Simulation summary

SnSi5C6 in P3m1 | MACE-MPA-0 (machine-learned potential) | K0 194 GPa
GeSi7 in P-4m2 | PBEsol | K0 91 GPa
Pt in Fm-3m | PBE | K0 250 GPa; vs expt.: bulk modulus = 276.4 GPa (300 K, Vinet fit, shock compression)
Sn2PbSi5 (tin lead silicide) in Cm | PBE | K0 57 GPa
Ca2ZnO3 (calcium zinc oxide) in P-6m2 | SevenNet-0 (machine-learned potential) | K0 90 GPa
ZrTaSi2 in R-3m | PBE | K0 135 GPa
Li in Im-3m | PBEsol+SOC | K0 14 GPa; vs expt.: bulk modulus = 11.556 GPa (isothermal, piston-cylinder compression)
Zn6SSe5 in R3 | SevenNet-l3i5 (machine-learned potential) | K0 59 GPa
TiWN2 (titanium tungsten nitride) in Pmm2 | r²SCAN | K0 348 GPa
AlGaN2 (aluminum gallium nitride) in P3m1 | MACE-MPA-0 (machine-learned potential) | K0 169 GPa
NaYOS in Pmm2 | SevenNet-0+D3(BJ) (machine-learned potential) | K0 44 GPa
Mg2Zn4SSe5 in P3m1 | MACE-MPA-0+D3(BJ) (machine-learned potential) | K0 60 GPa
zinc-blende ScN in F-43m | PBE | K0 140 GPa; vs expt.: ScN (Fm-3m): bulk modulus = 221 GPa (powder, synchrotron XRD in a diamond anvil cell to 53.9 GPa)
Li2NiFeO4 (lithium nickel iron oxide) in I-4m2 | MACE-MPA-0 (machine-learned potential) | K0 115 GPa
Hf2S3Se in P3m1 | r2SCAN+rVV10 | K0 38 GPa
CoNi3Ge2Si2 in Pm | PET-OMat-S (machine-learned potential) | K0 156 GPa
Fe3AlH (iron aluminum hydride) in Pm-3m | PET-OMat-S (machine-learned potential) | K0 152 GPa
cubic Ba2BiTaO6 in Fm-3m | PBEsol | K0 139 GPa
PbSnTe2 in R-3m | PBE | K0 40 GPa
In3AlSb3As in Pm | PET-OMat-S (machine-learned potential) | K0 42 GPa
Co in Fm-3m | PBE | K0 211 GPa; vs expt.: bulk modulus = 182 GPa (300 K)
In4Sb3P in P-43m | PBEsol | K0 48 GPa
Zn3Se2 in P4mm | PET-OMat-S (machine-learned potential) | K0 8 GPa
K2Na3I5 (potassium sodium iodide) in I4/mmm | PBEsol | K0 14 GPa
CuIn2Sn2 intermetallic in C2/c | MACE-MPA-0 (machine-learned potential) | K0 45 GPa
Mg2Cd4S5Se in P3m1 | PET-OMat-S (machine-learned potential) | K0 52 GPa
SnAlS2F in P4/mmm | PBEsol | K0 95 GPa
fluorite-type CoSi2 | LDA | K0 203 GPa; vs expt.: CoSi2 (Fm-3m): bulk modulus = 158 GPa (298 K, 660 Å film on Si(100), from fitted C11 and C12, Brillouin scattering)
Sn2HfSiO8 in Cmm2 | MACE-MPA-0 (machine-learned potential) | K0 202 GPa
RbKHo2S4 (rubidium potassium holmium sulfide) in C2/m | PET-OMat-S (machine-learned potential) | K0 44 GPa
SiGe in P3m1 | PBEsol | K0 81 GPa
V2WTiO8 in Pm | SevenNet-l3i5 (machine-learned potential) | K0 188 GPa